DFT results

Heusler Co2VSi was studied in r²SCAN, where its calculated electronic band gap equals 0.00 eV.
Within r²SCAN, AgSn3Te4 (Pm-3m, no. 221) is found to have a calculated electronic band gap of 0.00 eV.
Within HSE, Pt4Br7F9 (P1) is found to have a calculated electronic band gap of 2.62 eV.
Within HSE, bixbyite In2O3 (Ia-3, no. 206) is found to have a calculated electronic band gap of 2.63 eV. As measured, it has a band gap of 2.6 eV (298 K, indirect).
Ba2Sc2O5 (Pbam, no. 55) was studied in HSE, where its calculated electronic band gap equals 4.17 eV.
YMgBePN4 (I-4, no. 82) was studied in HSE, where its calculated electronic band gap equals 4.73 eV.
Within HSE, TbEr3Br6 (P2/m) (remark: 4f levels left out) is found to have a calculated electronic band gap of 1.31 eV.
Within HSE, KCu3S2 (P-3m1) is found to have a calculated electronic band gap of 2.35 eV. When KCu3S2 (C2/m) is measured, the band gap is 1.46 eV (powder, UV-vis absorption).
NaInS2 (R-3m, no. 166) was studied in HSE06 with spin-orbit coupling, where its calculated electronic band gap equals 2.81 eV. When it is measured, the band gap is 2.3 eV.
Cs2GaAlTi2O8 (P2_1, no. 4) was studied in HSE, where its calculated electronic band gap equals 6.08 eV.
Within HSE, Al34(NH)4(NH2)N31 (Cm, no. 8) is found to have a calculated electronic band gap of 5.10 eV.
Ni2CoGa (I4/mmm) was studied in r²SCAN, where its calculated electronic band gap equals 0.00 eV.